DFT results

DFT (r2SCAN) predicts that β-Al9Mn3Si has a formation energy of -0.23 eV atom⁻¹. revTPSS gives La2PtZn (P21/m, No. 11) a crystallographic density D_x of 8.77 g/cc and a density of states at the Fermi energy of 0.84 per eV per atom. DFT (r2SCAN) predicts that Al2CS (P-4m2, No. 115) has a crystallographic density D_x of 2.68 g/cc and a cohesive energy of the solid of 5.11 eV atom⁻¹. r2SCAN+DMFT at 600 K with a fixed double counting, paramagnetic gives HfZr2Ni (Cmcm) (double counting: fixed, bands: r2scan, kelvin: 600) a calculated paramagnetic-phase band gap from dynamical mean-field theory of 0.0 eV and a correlation-induced mass enhancement calculated with DMFT of 1.02. DFT (r2SCAN) gives Fe2Si (diiron silicide) (P-3m1, No. 164) a largest local moment of 2.82 μB, a μ_0M_s of 0.00 T, an absolute spin polarisation at the Fermi level of 0.00 % and an energy of the lowest non-ferromagnetic order relative to the ferromagnetic state of -26 meV per magnetic atom. hybrid DFT (HSE06) gives AlCuS4Zn2 (I-42m, No. 121) a calculated smallest direct band-gap energy E_g,dir of 3.09 eV. DFT (r2SCAN) predicts that CaHfN2 (R-3m, No. 166) has an average volume per atom of 13.0 Å³/atom. r2SCAN+DMFT at 600 K with a fixed double counting, paramagnetic predicts that MnSi2Zr (Immm, No. 71) has a calculated paramagnetic-phase band gap from dynamical mean-field theory of 0.0 eV, a highest DMFT-calculated instantaneous local moment along the quantization axis of 2.14 μB and a largest long-lived local moment along one axis in paramagnetic DMFT of 1.00 μB. r2SCAN+rVV10 gives the (11-29) facet of ScI3 (scandium iodide) (R-3, No. 148) a specific surface energy of 0.25 J m-2. diffusion Monte Carlo on cohesion (with LDA's fixed nodes, against r2SCAN+rVV10) gives Sb2Se5 (antimony pentaselenide) (Fdd2, No. 43) a cohesive energy correction ΔE_coh from diffusion quantum Monte Carlo of -0.19 eV atom⁻¹. DFT (r2SCAN) predicts that Al2Fe3 (R-3m, No. 166) has an average volume per atom of 13.6 Å³/atom. the relaxation of a second structure type (r2SCAN) gives NaCl-type cerium antimonide a change in DFT band gap on going to the zinc-blende structure of 0.84 eV and a (V_ZB − V_initial)/V_initial of 35.9 %. r2SCAN+U gives CuMnO4V (Cmcm, No. 63) a calculated E_g of 1.83 eV. DFT (r2SCAN) gives the (12-1) facet of CaNi2O6Pr (P21/m, No. 11) a specific surface energy of 1.26 J m-2. DFT (r2SCAN) predicts that B2V3 (P4/mbm, No. 127) has an average volume per atom of 9.8 Å³/atom. In the lab, it shows a volume of 10.02 Å³/atom (diffraction). AFQMC on cohesion (with the RPA's size correction) gives AsBeLiO4 (I-4, No. 82) an AFQMC cohesive energy of 4.94 eV atom⁻¹ and a fraction of the cohesive energy due to electron correlation of 38 %.